Simulation summary

beta-GaN, under +2.4% shear between [110] and [001] | HSE | theoretical electronic band gap: 2.92 eV; vs observed: unstrained GaN (zincblende, F-43m): band gap = 3.3 eV (extrapolated to 0 K)
Sc2InYN4 (P2/m, no. 10) | DSH | theoretical electronic band gap: 1.98 eV
CaO | SCAN+rVV10 | theoretical electronic band gap: 4.14 eV; vs observed: optical gap = 6.9 eV (at an unstated temperature)
CdZn3Te4 (Pm) | HSE | theoretical electronic band gap: 1.94 eV
AuAsO2 (P21/m), -0.8% biaxial strain in the (001) plane | GGA-PBEsol | theoretical electronic band gap: 1.36 eV
SrPbAlNbO6 (F-43m) | HSE | theoretical electronic band gap: 4.30 eV
P2OSeS (P1, no. 1), at the lattice parameters of As2OSeS | HSE (remark: doubtful: two programs disagree under PBEsol) | theoretical electronic band gap: 2.34 eV
Ge2TeSe4S2 (C2), -2% uniaxial strain along [010] | rVV10 | theoretical electronic band gap: 0.00 eV
MoCd4 (Im-3m, no. 229) | DFT-LDA | theoretical electronic band gap: 0.00 eV
K2TlTaSe4 (I-42m, no. 121) | DD-r2SCANH | theoretical electronic band gap: 3.63 eV
RbInGeBr6 (P312) | HSE | theoretical electronic band gap: 3.08 eV
ordered ZrS0.25Te1.75 (P3m1, no. 156) | DFT-LDA | theoretical electronic band gap: 0.00 eV